* ordered W0.75Mo0.25O3 (P4): PET-MAD-S 1.6 (machine-learned potential) (remark: without LO-TO splitting) highest zone-center phonon frequency 1026 cm⁻¹
* La2NiTiO6 (P4/mmm), 6 GPa: PBEsol volume 11.2 Å³ per atom
* Ge3SiO8 (R-3), +2.4% biaxial strain in the (0001) plane, other dimensions held: PBEsol (remark: doubtful) static dielectric constant 22.1
* Nb3P (I-42m): r2SCAN volume 16.5 Å³ per atom
* CdMnTiO4 (Imma): PBE+U calculated gap between filled and empty bands at the mesh's k-points, which can be wider than the band gap (0 if under 0.1 eV) 0.53 eV
* InN: PBEsol (remark: without LO-TO splitting) highest zone-center phonon frequency 561 cm⁻¹ [measured: InN (F-43m): highest zone-centre phonon = 457 cm⁻¹ (film, Raman scattering)]
* hexagonal GaP: PBE hole mass (harmonic mean over directions) 0.241 m_e [measured: GaP (F-43m): hole mass = 0.6 m_e (single value)]
* CdBiS2Cl, sheet: PBEsol hole mass (harmonic mean over directions) 0.436 m_e
* CoNbO4 (Cmmm), 5 GPa: PBEsol lattice constant a 6.287 Å, lattice constant b 6.355 Å, lattice constant c 2.958 Å, density 6.067 g/cm³, mean distance to the nearest neighbour 1.891 Å, shortest distance from Co to its first shell of neighbours 1.867 Å
* Ge5Si (P3m1), +2.25% biaxial strain in (11-20), no Poisson relaxation: Tersoff (force field) energy relative to the unstrained cell 13.22 meV/atom, mean in-plane stress, positive in tension 4.035 GPa
* CuPt-ordered InAs0.5Sb0.5: LDA (remark: doubtful) density of states within about 0.2 eV of the Fermi level 0.031 states/eV per atom
* RbLaTa2O7 (P4/mmm): HSE06@PBE calculated smallest direct gap 4.371 eV
* ordered BaZr0.5Ti0.5O3 (I4/mmm), same cell size and shape as Pb2ZrTiO6: PBEsol (remark: without LO-TO splitting) highest zone-center phonon frequency 807 cm⁻¹
* AgZn (R-3m): PBEsol longitudinal speed of sound in a polycrystal 4.027 km/s, transverse speed of sound in a polycrystal 1.800 km/s, elastic Debye temperature 243.2 K [measured: AgZn (Pm-3m): Debye temperature = 217 K (from the low-temperature heat capacity, on a polycrystal)]
* ordered Ni3Ga0.5Al0.5 (P4/mmm), biaxially strained by +3% in the (001) plane: PET-OMat-S (machine-learned potential) energy relative to the unstrained cell 10.56 meV/atom, mean in-plane stress, positive in tension 4.615 GPa
* TiO2 (P3_221): GFN1-xTB (tight binding) calculated band gap 3.13 eV [measured: TiO2 (anatase, I41/amd): band gap = 3.2 eV]